Simulation summary

Crystal, Symmetry, Case, Functional, Result, lab value
Tl6Ge2O7, P-3, -, HSE06 hybrid DFT, "hole density-of-states effective mass (HSE06) 1.85 m_e; m*_DOS,e (HSE06) 0.44 m_e; HSE06 hole complexity factor 2.1; hole mass m_h along the lowest-mass direction with the HSE06 hybrid functional 0.80 m_e; largest eigenvalue of the HSE06 hole effective mass tensor 7.66 m_e; smallest HSE06-calculated vertical energy distance from the hole band to the next band near the VB edge 0.54 eV", -
LiYH4, I41/a, (101) surface, r2SCAN meta-GGA, surface formation energy 0.7 J/m2, -
(011)-oriented Pt5Zn4Ga surface, Pmmm, -, r2SCAN meta-GGA, work function 5.0 eV, -
NaAgGaAlO4, P2/m, -, HSE06 hybrid DFT, calculated lowest direct bandgap 3.31 eV, -
LiMgMn2GeAs, P4mm, -, r2SCAN meta-GGA, "maximum atomic magnetic moment μ_max 3.68 μ_B; magnetisation μ_0M 0.00 T; absolute value of the spin polarization at E_F 0.00 %; lowest energy among non-FM spin configurations, referenced to FM -301 meV per magnetic atom", -
WSBr, F-43m, -, r²SCAN+rVV10, G-modulus 43 GPa; Young's modulus (Y) 107 GPa, -
Zr2Ge, I4/mcm, -, DFT (PBEsol), electrical resistivity of a square nanowire 8 nm wide at 300 K 17.1 μΩ·cm, -
Sr2GeMoO6, P4/mmm, "wavelength: 633, thickness: 10", "r²SCAN+rVV10, for the best-conducting or the mean polarisation", lowest plasmon energy (best-conducting or mean polarization) 0.92 eV, -
Bi2O3 (bismuth sesquioxide), P-421c, -, r²SCAN+rVV10, volume per atom 17 Å³/atom, volume = 16.91 Å³/atom (diffraction)
Ta2NiBe3, R-3m, -, r2SCAN meta-GGA, magnetic moment 0.2 Bohr magnetons per atom, -
Mg3BeTe4, P-43m, -, r²SCAN+rVV10, magnetic moment 0.0 Bohr magnetons per atom, -
Gd2Mn2Ni5Cu3, Cmcm, (011) surface, r2SCAN meta-GGA, surface formation energy 1.8 J/m2, -